Q: What does PET-OMat-S (machine-learned potential) give for CoNiCuAl2 (P3m1, No. 156) (at 12 GPa)?
A: The cell volume per atom is 12.3 Å³/atom.

Task: estimate the PBEsol result for PdAuSn (F-43m, No. 216).
Answer: cell volume per atom 20.5 Å³/atom

Task: estimate the r2SCAN result for Sr2Ca2MgCdP4 (Cm).
Answer: cell volume per atom 25.0 Å³/atom

Task: estimate the PET-OMat-S (machine-learned potential) result for Ti2Pd2SiGe (P21/m) (at 8 GPa).
Answer: cell volume per atom 14.7 Å³/atom

Task: estimate the MACE-MPA-0 (machine-learned potential) result for Ir4NiCu5 (P3m1, No. 156).
Answer: cell volume per atom 13.1 Å³/atom

Measurements on C6H14N2 (P21/c) find a volume of 8.56 Å³/atom (170 K, diffraction).
Task: estimate the r2SCAN+D3(BJ) result for C6H14N2 (P2_1/c, No. 14).
Answer: cell volume per atom 7.5 Å³/atom

Q: What does r2SCAN give for NbIr2Co (P4/mmm, No. 123)?
A: The cell volume per atom is 13.9 Å³/atom.

Task: estimate the HISS result for CoPtNi2Si4 (I4mm, No. 107) (+2.4% biaxial strain in the (001) plane).
Answer: cell volume per atom 11.9 Å³/atom

Q: What does PET-OMAD-S (machine-learned potential) give for Ba2Ag2Zn4GaPb (C2, No. 5) (-0.8% uniaxial strain along [010])?
A: The cell volume per atom is 23.1 Å³/atom.

Q: What does WC give for AgBaCoH6 (F-43m, No. 216)?
A: The cell volume per atom is 10.6 Å³/atom.

Task: estimate the TM result for CsRbOsO4 (C2, No. 5).
Answer: cell volume per atom 25.8 Å³/atom

As measured, unstrained C6H18N8O6S2 (P-1) has a volume of 9.19 Å³/atom (100 K, diffraction).
Task: estimate the r2SCAN+D3(BJ) result for C6H18N8O6S2 (P-1, No. 2) (-1.2% biaxial strain in the (001) plane) (remark: doubtful: the cell isn't fully relaxed).
Answer: cell volume per atom 8.8 Å³/atom

Q: What does PBEsol give for PbSiO4 (F-43m, No. 216)?
A: The cell volume per atom is 24.2 Å³/atom.

Q: What does PET-MAD-S 1.6 (machine-learned potential) give for SrAu2SiS4 (I222, No. 23)?
A: The cell volume per atom is 23.7 Å³/atom.

Q: What does HSE06 give for RuTi4Al5 (P4/mmm)?
A: The cell volume per atom is 15.6 Å³/atom.

Task: estimate the r2SCAN result for Sc6TeO12 (R-3, No. 148).
Answer: cell volume per atom 11.4 Å³/atom

Experiment gives UGa2 (P6/mmm) a volume of 20.52 Å³/atom (diffraction).
Task: estimate the r2SCAN result for UGa2 (P6/mmm) (remark: doubtful: the cell's symmetry or starting geometry may have kept it from a lower structure).
Answer: cell volume per atom 19.0 Å³/atom

Q: What does PET-OMat-S (machine-learned potential) give for Tl2SbBi (Ima2, No. 46)?
A: The cell volume per atom is 41.1 Å³/atom.

Q: What does r2SCAN give for V3Mo2 (R-3m) (+3% uniaxial strain along [11-20])?
A: The cell volume per atom is 14.2 Å³/atom.

Task: estimate the LDA result for MoSe3 (Imma).
Answer: cell volume per atom 22.2 Å³/atom

Q: What does PBEsol give for Ba2HfGeO6 (P4/mmm, No. 123) (-2% uniaxial strain along [100])?
A: The cell volume per atom is 13.0 Å³/atom.

Task: estimate the r2SCAN+D3(BJ) result for Ag2IrI6 (R-3, No. 148).
Answer: cell volume per atom 32.0 Å³/atom

In experiments on SO2 (Aea2) at ambient pressure, the volume is 18.45 Å³/atom (143 K, diffraction).
Q: What does HSE06+D3 give for SO2 (P2_1, No. 4) (at 0.5 GPa)?
A: The cell volume per atom is 18.2 Å³/atom.

Q: What does r2SCAN give for La2TiZnAs2O2 (P-4m2, No. 115)?
A: The cell volume per atom is 19.3 Å³/atom.